1. PbSi₄C (space group Imm2), uniaxial [010] strain of -2.4%: DFT (r2SCAN) V/N 19.0 Å3/atom
2. Fe₆AlGaSi₄ (space group I4/mmm), uniaxial [001] strain of -1.5%: HSEsol V/N 10.1 Å3/atom
3. CuAg (space group P-3m1): DFT (PBEsol) (remark: doubtful) Fermi velocity averaged over the Fermi surface 11.30 10⁵ m/s
4. NiSi2 (space group Fm-3m), +3% uniaxial strain along [110]: hybrid DFT (HSE06) V/N 13.1 Å3/atom [measured: unstrained NiSi2 (Fm-3m): volume = 13.17 Å³/atom (diffraction)]
5. AlB2-type zirconium boride: BEEF-vdW density of states N(E) averaged over approximately EF ± 0.4 eV 0.112 states/eV per atom
6. LiPdIn2 (space group Fm-3m): PET-OMAD-S (machine-learned potential) VRH shear modulus G 25.79 GPa, Hill Young's modulus EH 69.69 GPa, stiffness matrix element C11 88.80 GPa, stiffness matrix element C12 72.63 GPa, stiffness matrix element C44 53.14 GPa, Poisson's ratio (Hill) 0.351
7. In2Al2PBi3 (space group P-4m2): DFT (PBEsol) VRH shear modulus G 20.21 GPa, Hill Young's modulus EH 52.73 GPa, stiffness matrix element C11 74.56 GPa, stiffness matrix element C12 25.66 GPa, stiffness matrix element C13 35.12 GPa, stiffness matrix element C33 64.30 GPa
8. Ni₂CuZn₄ (space group I4/mmm): SevenNet-l3i5 (machine-learned potential) bulk modulus B0 117 GPa